DFT results

formula & space group & case & theory & remark & volume [Å³ per atom] & expt. \\
\hline
Sn2Si2Ge & R3m & - & PET-OMat-S (machine-learned potential) & - & 27.1 & - \\
Te4AsP3Se2 & Cm & - & vdW-DF-cx & - & 25.2 & - \\
NiAg3In2 & P-3m1 & - & PBEsol & - & 16.9 & - \\
CuO & Pnma & - & r²SCAN+D3(BJ) & - & 9.8 & CuO (C2/c): volume = 10.13 Å³/atom (diffraction) \\
RuAl3 & Pm-3n & - & optB88-vdW & - & 15.0 & - \\
zinc-blende AlN & - & +1.5% (001) biaxial strain & PBEsol & - & 10.6 & unstrained AlN (P63mc): volume = 10.43 Å³/atom (diffraction) \\
TiMn2Ga & Fm-3m & - & PBEsol & doubtful & 12.6 & - \\
RuSi & P21/c & - & PBEsol & - & 12.8 & - \\
Sr2PtO4 & Cmmm & - & rMS-RPBEl & - & 17.4 & - \\
Ta3V2 & I4/mmm & - & HSE06 & - & 16.2 & - \\
Rh2Ni2Mg3In & Fmmm & +1.5% (100) biaxial strain & r2SCAN & - & 14.8 & - \\
Nb4B2SnO & P-6m2 & - & LDA & - & 13.6 & - \\
tetragonal SrRuO3 & I4/mcm & -0.5% (110) biaxial strain & r2SCAN & - & 12.0 & unstrained SrRuO3 (Pnma): volume = 12.08 Å³/atom (diffraction) \\
LaMn2AlGaGe & P4mm & - & LDA & - & 17.4 & - \\
Pt2GeSi & Fm-3m & - & r2SCAN & - & 15.0 & - \\
PtZr2S3Se3 & P3m1 & - & vdW-DF3-opt2 & - & 22.4 & - \\